- SrYGa4 (No. 119): r2SCAN meta-GGA lattice constant a 4.268 Å, lattice constant c 15.00 Å, density 5.536 g/cm³, mean distance to the nearest neighbour 2.719 Å
- Cr3WSb8 (No. 89), biaxial ε∥ = -1.2%, (110) plane: r2SCAN meta-GGA net magnetic moment 0.79 μB/atom
- tetragonal SrCuO2, ε = +3.6% along [110], all other strain components zero: LAK density of states within about 0.2 eV of the Fermi level 0.192 states/eV per atom, mean Fermi velocity 6.452 10⁵ m/s, energy relative to the unstrained cell 14.38 meV/atom, uniaxial stress, positive in tension 9.845 GPa
- TiTa2Nb3N6 (No. 156): optPBE-vdW theoretical band gap 0.00 eV
- MgBiS2I (No. 12): HSE06 hybrid DFT transverse speed of sound in a polycrystal 2.042 km/s, elastic Debye temperature 227.5 K
- Ba2ScAgO4 (P4/mmm): GGA-PBEsol theoretical smallest direct gap 2.136 eV
- WMoSSe3 (P3m1): r2SCAN+rVV10 volume 20.0 Å³/atom
- WRu2Ni (No. 123), [001] axis strained uniaxially by -2%: r2SCAN meta-GGA (remark: without LO-TO splitting) highest zone-center phonon frequency 240 cm-1
- AuAg2In (No. 139): HSE06 hybrid DFT (remark: doubtful: it includes the strain energy of another functional's geometry) formation energy -0.13 eV/atom
- Hf2SnS2Se4 (No. 156), [11-20] axis strained uniaxially by +2%: rVV10 lowest optical phonon at the zone centre (negative if imaginary) 17.28 cm⁻¹
- NaNCO (No. 63): HSE06+D3(BJ) theoretical band gap 6.22 eV
- CaPt3B (No. 99): GGA-PBEsol bulk modulus 178 GPa
- LuZnGa5 (No. 123): HSE06 hybrid DFT density of states within about 0.2 eV of the Fermi level 0.269 states/eV per atom
- MnNi7 (No. 225): MEAM (force field) (remark: without LO-TO splitting) highest zone-center phonon frequency 328 cm-1
- Eu2Cu2SiGe (No. 187), in the unit cell of Ca2Cu2SiGe: PBEsol+U density of states within about 0.2 eV of the Fermi level 0.949 states/eV per atom, spin polarisation near the Fermi level -20.64 %, largest spin moment on one atom 6.701 μB
- Pt10SiGe (P-1): GGA-PBEsol (remark: doubtful: it relaxed to a cell whose proportions differ from the given one's by over 8%) bulk modulus 239 GPa
- NaAlSe2 (No. 15), biaxial ε∥ = -0.8%, (001) plane: HSE06 hybrid DFT longest distance from Al to its first shell of neighbours 2.402 Å
- Ni2CuAl (No. 47): DFT-LDA theoretical band gap 0.00 eV
- SrFe2S4 (No. 87), in the unit cell of BaFe2S4: HSE03 lowest optical phonon at the zone centre (negative if imaginary) -60.86 cm⁻¹
- Tl2SCl6 (No. 71): r2SCAN meta-GGA (remark: without LO-TO splitting) highest zone-center phonon frequency 332 cm-1
- Be2CuAlTe4 (No. 121), under an applied pressure of 3 GPa: PET-OMat-S (machine-learned potential) (remark: without LO-TO splitting) highest zone-center phonon frequency 488 cm-1
- A15 Cr3Si, biaxial ε∥ = -3.6%, (001) plane: r2SCAN meta-GGA density of states within about 0.2 eV of the Fermi level 0.603 states/eV per atom, energy relative to the unstrained cell 59.83 meV/atom, mean in-plane stress, positive in tension -25.29 GPa
- AgPt2Zn2Ga2 (R-3m): SCAN (remark: doubtful: it includes the strain energy of another functional's geometry) formation energy -0.49 eV/atom
- Al6AsPS4 (No. 12): r2SCAN meta-GGA density 3.201 g/cm³, mean distance to the nearest neighbour 2.505 Å, lattice constant a 18.90 Å, lattice constant b 3.650 Å, lattice constant c 6.319 Å, β of the conventional cell 109.5 °
- NaAgS (No. 67): GGA-PBEsol volume 23.6 Å³/atom
- Cu2O (Pn-3m), +3% biaxial strain in the (111) plane: GGA-PBEsol (remark: without LO-TO splitting) highest zone-center phonon frequency 646 cm-1; vs expt.: unstrained Cu2O (cuprite, Pn-3m): highest zone-centre phonon = 605 cm⁻¹ (single crystal, infrared reflectance with Kramers-Kronig transformation)
- TaAgAl (No. 74): HSEsol density of states within about 0.2 eV of the Fermi level 0.388 states/eV per atom
- B-Ta2O5, biaxial ε∥ = -1%, (001) plane: GGA-PBEsol energy relative to the unstrained cell 2.069 meV/atom, mean in-plane stress, positive in tension -2.785 GPa
- Mg3VRh4 (No. 166): r2SCAN meta-GGA resistivity from phonons at 300 K (in the basal plane) 16.00 μΩ cm, resistivity from phonons at 300 K (along c) 21.94 μΩ cm, electron-phonon coupling constant λ 0.215, electrons' mean free path at 300 K 9.311 nm
- GaAsSiSe (No. 156): HSE06+D3(BJ) mean electron effective mass 0.36 m_e
- CoNiIr4 (P4/mmm): BLYP theoretical band gap 0.00 eV
- LuZnPO (No. 166), ε = -2.4% along [1-100], all other strain components zero: r2SCAN0 theoretical smallest direct gap 2.513 eV